DFT results

When tetragonal Pb2TeS (P4/mmm) is calculated with DFT (PBEsol), the shear modulus (VRH average) is 28.30 GPa, the VRH-averaged elastic modulus E is 71.30 GPa, the formation energy referenced to the Fm-3m phases of PbS and PbTe is 92.11 meV/atom, the ν_VRH is 0.260, the polycrystalline P-wave velocity is 3.334 km s⁻¹ and the transverse elastic wave velocity in the polycrystal is 1.899 km s⁻¹.
When ilmenite-type sodium niobate is calculated with MACE-MPA-0+D3(BJ) (machine-learned potential), the shear modulus (VRH average) is 38.89 GPa, the VRH-averaged elastic modulus E is 99.60 GPa, the elastic constant C11 is 180.0 GPa, the elastic constant C12 is 80.60 GPa, the elastic constant C13 is 28.93 GPa and the elastic constant C33 is 97.27 GPa.
We ran PET-OMat-S (machine-learned potential) on monoclinic In2Sb2SeTe5 (Cm) and found that its shear modulus (VRH average) is 4.59 GPa, its VRH-averaged elastic modulus E is 12.24 GPa, its ν_VRH is 0.333, its polycrystalline P-wave velocity is 1.782 km s⁻¹, its transverse elastic wave velocity in the polycrystal is 0.892 km s⁻¹ and its Debye temperature Θ_D from the average sound velocity is 91.74 K.
When rock-salt titanium carbide is calculated with MACE-MPA-0 (machine-learned potential), the shear modulus (VRH average) is 204.0 GPa, the VRH-averaged elastic modulus E is 490.5 GPa, the elastic constant C11 is 604.6 GPa, the elastic constant C12 is 109.6 GPa, the elastic constant C44 is 179.2 GPa and the ν_VRH is 0.202. Experiment gives TiC (Fm-3m) a shear modulus of 182 GPa (isotropic average of measured elastic constants), a Young's modulus of 450 GPa (refractory fibre), a C11 of 514.5 GPa, a C12 of 113 GPa (NaCl structure), a C44 of 175 GPa (cubic, single crystal, 298 K) and a Poisson's ratio of 0.19 (bulk value).
We ran SevenNet-0 (machine-learned potential) on cubic HfZr3N4 (Pm-3m) and found that its shear modulus (VRH average) is 100.8 GPa, its VRH-averaged elastic modulus E is 268.6 GPa, its highest Γ-point phonon frequency of the simulation cell is 358.3 cm⁻¹, its formation energy referenced to the Fm-3m phases of HfN and ZrN is -0.868 meV/atom, its ν_VRH is 0.333 and its polycrystalline P-wave velocity is 6.803 km s⁻¹.
We ran SevenNet-l3i5+D3(BJ) (machine-learned potential) on Hf2PS2Cl (Pm) and found that its shear modulus (VRH average) is 19.99 GPa and its VRH-averaged elastic modulus E is 50.87 GPa.
We ran MACE-MPA-0 (machine-learned potential) on ZnSnO3 (C2/m) and found that its shear modulus (VRH average) is 60.67 GPa, its VRH-averaged elastic modulus E is 154.3 GPa, its ν_VRH is 0.271, its polycrystalline P-wave velocity is 5.763 km s⁻¹, its transverse elastic wave velocity in the polycrystal is 3.228 km s⁻¹ and its Debye temperature Θ_D from the average sound velocity is 452.2 K.
When monoclinic BaSrCd4P4 (C2/m) is calculated with PET-MAD-S 1.6 (machine-learned potential), the shear modulus (VRH average) is 32.99 GPa, the VRH-averaged elastic modulus E is 82.38 GPa, the highest Γ-point phonon frequency of the simulation cell is 277.4 cm⁻¹, the formation energy referenced to the P-3m1 phases of BaCd2P2 and SrCd2P2 is 5.668 meV/atom, the ν_VRH is 0.249 and the polycrystalline P-wave velocity is 4.304 km s⁻¹.
When rhombohedral Ga2Al2As3Sb (R3m) is calculated with DFT (PBEsol), the shear modulus (VRH average) is 36.38 GPa, the VRH-averaged elastic modulus E is 92.01 GPa, the elastic constant C11 is 119.3 GPa, the elastic constant C12 is 42.72 GPa, the elastic constant C13 is 32.96 GPa and the elastic constant C33 is 130.6 GPa.
When rhombohedral InGaSSe (R3m) is calculated with PET-MAD-S 1.6+D3(BJ) (machine-learned potential), the shear modulus (VRH average) is 19.43 GPa, the VRH-averaged elastic modulus E is 48.96 GPa, the elastic constant C11 is 86.27 GPa, the elastic constant C12 is 25.13 GPa, the elastic constant C13 is 12.61 GPa and the elastic constant C33 is 48.72 GPa.
When trigonal InGaNAs (P3m1) is calculated with PET-OMAD-S (machine-learned potential), the shear modulus (VRH average) is 35.90 GPa, the VRH-averaged elastic modulus E is 94.80 GPa, the elastic constant C11 is 155.4 GPa, the elastic constant C12 is 63.63 GPa, the elastic constant C13 is 43.10 GPa and the elastic constant C33 is 181.8 GPa.
We ran MACE-MPA-0+D3(BJ) (machine-learned potential) on InAlO3 (R3c) and found that its shear modulus (VRH average) is 95.72 GPa, its VRH-averaged elastic modulus E is 242.6 GPa, its elastic constant C11 is 360.6 GPa, its elastic constant C12 is 156.6 GPa, its elastic constant C13 is 90.46 GPa and its elastic constant C33 is 228.7 GPa.
We ran CHGNet 0.3.0 (machine-learned potential) on In2V2O3S3 (C2) and found that its shear modulus (VRH average) is 16.88 GPa, its VRH-averaged elastic modulus E is 46.18 GPa and its ν_VRH is 0.368.
When TaNbAs4 (Cm) is calculated with DFT (PBEsol), the shear modulus (VRH average) is 100.7 GPa, the VRH-averaged elastic modulus E is 244.7 GPa, the ν_VRH is 0.215, the polycrystalline P-wave velocity is 5.561 km s⁻¹, the transverse elastic wave velocity in the polycrystal is 3.352 km s⁻¹ and the Debye temperature Θ_D from the average sound velocity is 423.4 K.
When CdHgZn3S5 (R3m) is calculated with PET-OMat-S (machine-learned potential), the shear modulus (VRH average) is 24.65 GPa, the VRH-averaged elastic modulus E is 64.96 GPa, the elastic constant C11 is 90.00 GPa, the elastic constant C12 is 43.55 GPa, the elastic constant C13 is 38.21 GPa and the elastic constant C33 is 115.8 GPa.
We ran PET-OMat-S (machine-learned potential) on WTiO4 (Imm2) and found that its shear modulus (VRH average) is 24.21 GPa, its VRH-averaged elastic modulus E is 67.81 GPa, its ν_VRH is 0.401, its polycrystalline P-wave velocity is 5.806 km s⁻¹, its transverse elastic wave velocity in the polycrystal is 2.365 km s⁻¹ and its Debye temperature Θ_D from the average sound velocity is 299.2 K.
When CrTaO4 (Cmmm) is calculated with PET-OMat-S (machine-learned potential), the shear modulus (VRH average) is 89.96 GPa and the VRH-averaged elastic modulus E is 235.4 GPa. When CrTaO4 (alloy, P42/mnm) is measured, the shear modulus is 107 GPa and the Young's modulus is 268 GPa.
When monoclinic Y2GaSc9N12 (C2/m) is calculated with MACE-MPA-0+D3(BJ) (machine-learned potential), the shear modulus (VRH average) is 144.1 GPa, the VRH-averaged elastic modulus E is 345.5 GPa, the highest Γ-point phonon frequency of the simulation cell is 675.2 cm⁻¹, the formation energy referenced to the Cmmm phases of YSc3N4 and GaSc3N4 is 18.65 meV/atom, the ν_VRH is 0.199 and the polycrystalline P-wave velocity is 8.872 km s⁻¹.
We ran PET-OMat-S (machine-learned potential) on trigonal PtNi3GeSi (P3m1) and found that its shear modulus (VRH average) is 32.36 GPa, its VRH-averaged elastic modulus E is 90.55 GPa, its elastic constant C11 is 255.1 GPa, its elastic constant C12 is 194.0 GPa, its elastic constant C13 is 132.7 GPa and its elastic constant C33 is 126.9 GPa.
We ran DFT (PBEsol) on Sr2PbO4-type cadmium stannate and found that its shear modulus (VRH average) is 47.46 GPa and its VRH-averaged elastic modulus E is 128.7 GPa.
We ran MACE-MPA-0 (machine-learned potential) on orthorhombic ZrTiNbN3 (Imm2) and found that its shear modulus (VRH average) is 90.02 GPa, its VRH-averaged elastic modulus E is 242.8 GPa, its ν_VRH is 0.349, its polycrystalline P-wave velocity is 7.494 km s⁻¹, its transverse elastic wave velocity in the polycrystal is 3.612 km s⁻¹ and its Debye temperature Θ_D from the average sound velocity is 543.7 K.
We ran SevenNet-0 (machine-learned potential) on orthorhombic W2MoSi6 (Fmmm) and found that its shear modulus (VRH average) is 62.45 GPa, its VRH-averaged elastic modulus E is 170.8 GPa, its ν_VRH is 0.368, its polycrystalline P-wave velocity is 5.919 km s⁻¹, its transverse elastic wave velocity in the polycrystal is 2.706 km s⁻¹ and its Debye temperature Θ_D from the average sound velocity is 379.7 K.
When Ta3NbN4 (Cmm2) is calculated with PET-MAD-S 1.6+D3(BJ) (machine-learned potential), the shear modulus (VRH average) is 222.3 GPa, the VRH-averaged elastic modulus E is 526.0 GPa and the ν_VRH is 0.183.
When InP (indium phosphide) is calculated with PET-MAD-S 1.6 (machine-learned potential), the shear modulus (VRH average) is 29.83 GPa, the VRH-averaged elastic modulus E is 77.53 GPa, the elastic constant C11 is 89.17 GPa, the elastic constant C12 is 52.09 GPa, the elastic constant C44 is 41.03 GPa and the ν_VRH is 0.299. Measurements on it find a shear modulus of 33 GPa, a Young's modulus of 95 GPa (polycrystal), a C11 of 102.2 GPa (zinc-blende, single crystal, 298 K, average of three measurements, ultrasound velocity), a C12 of 57.6 GPa (single crystal, 298 K), a C44 of 46 GPa (cubic ZnS structure) and a Poisson's ratio of 0.36.